Sc<sub>5</sub>FeN<sub>6</sub> in P-3m1, #164 was studied in DFT-LDA, where its net magnetic moment equals 0.08 μB per atom.
Within HSE06@PBE, CsYCdSe3 in Cmcm is found to have a calculated smallest direct gap of 2.946 eV. As measured, it has an optical gap of 2.54 eV (for light along the 11.1 Å axis, at an unstated temperature, by optical absorption, on a single crystal).